DFT results

Within evGW0@r²SCAN, C20H10N2 in P-1, #2 is found to have a calculated energy gap of 2.6 eV.

Measurements on unstrained CrSi (P213) find a band gap of 0 eV (metallic, no gap). Within PBEsol, CrSi in P213 (-4.5% uniaxial strain along [110], other dimensions held) is found to have a calculated energy gap of 0.0 eV.

Experimentally, Mo2Se3Te (alloy, P63/mmc) has an optical gap of 1.42 eV (1 layer, photoluminescence peak). Mo2Se3Te in P-1 (P-1 order with 41% unlike pairs) was studied in HSE06+D3(BJ), where its calculated energy gap equals 0.0 eV.

ordered PbSe0.8Te0.2 in R3m, #160 was studied in HSE06, where its calculated energy gap equals 1.1 eV.